DFT results

With rVV10, we obtain for Nb2PdS4Se2 (C2/m) (-0.5% uniaxial strain parallel to [010]) a computed band gap of 0.00 eV.
Calculations on AlIn3NSb3 (Amm2) with r²SCAN yield a volume of 28.1 Å³ per atom.
Calculations on Ca2CdIn (P4/mmm) with PET-OMat-S (machine-learned potential) yield a lowest optical phonon at the zone centre (negative if imaginary) of 69.10 cm⁻¹.
Calculations on GaIn3Se3S (R3m) (under 3 GPa pressure) with HSE06+D3(BJ) yield a lowest optical phonon at the zone centre (negative if imaginary) of 30.71 cm⁻¹.
Calculations on BaSrAuZn (R3m) with r2SCAN+D3(BJ)-ATM yield a density of states within about 0.2 eV of the Fermi level of 0.861 states/eV per atom and a mean Fermi velocity of 3.734 10⁵ m/s.
With GGA-PBEsol, we obtain for HfTi4ZrN6 (P3m1) a formation energy of -1.88 eV per atom.
With vdW-DF2, we obtain for beta-TaNO (+1% (001) biaxial strain) an energy relative to the unstrained cell of 3.276 meV/atom and a mean in-plane stress, positive in tension of 4.582 GPa.
Calculations on Zn4MgSe2Te3 (R3m) ([1-100] axis strained by +2%, remaining dimensions unchanged) with HSE yield a computed smallest direct gap of 1.467 eV, an energy relative to the unstrained cell of 2.747 meV/atom and a uniaxial stress, positive in tension of 1.577 GPa.
Calculations on Cu2P (Fm-3m) with PET-OMat-S (machine-learned potential) yield a bulk modulus of 115 GPa.
Calculations on Ge4Si (C2/m) with rev-vdW-DF2 yield a computed smallest direct gap of 0.529 eV. As measured, Si0.2Ge0.8 (hexagonal (lonsdaleite, 2H) random alloy, P63/mmc) has a band gap of 0.57 eV (nanostructure, 4 K, photoluminescence).
With PBEsol+DMFT, we obtain for V2SiMoC4 (P3m1) a largest lasting moment of a d shell in the paramagnet of 0.193 μB, a largest instantaneous moment of a d shell of 1.742 μB and a mass enhancement of the quasiparticles of 1.195.
Calculations on NbWSi (Pmmn) with GGA-PBEsol yield a longitudinal speed of sound in a polycrystal of 5.812 km/s, a transverse speed of sound in a polycrystal of 3.046 km/s and an elastic Debye temperature of 406.7 K.